alpha-Na2UO4(100) surface, 8.5 Å film by HSE → γ_surf 0.53 J/m^2
AgCu3(001) surface (space group Imma), 14.8 Å film by HSE → calculated band gap 0.00 eV
CoNi4Al5 (space group C2/m) by PET-OMat-S (machine-learned potential) → ΔH_f -0.63 eV atom⁻¹
CdI2 (space group P-3m1), nanosheet, 3 layers by HSE03 → calculated direct band gap 3.292 eV, directional harmonic mean hole mass ⟨1/m_h*⟩⁻¹ 0.769 mₑ [experiment: CdI2 (P63mc): smallest direct gap 3.8 eV (at an unstated temperature, by optical reflectivity, on a single crystal)]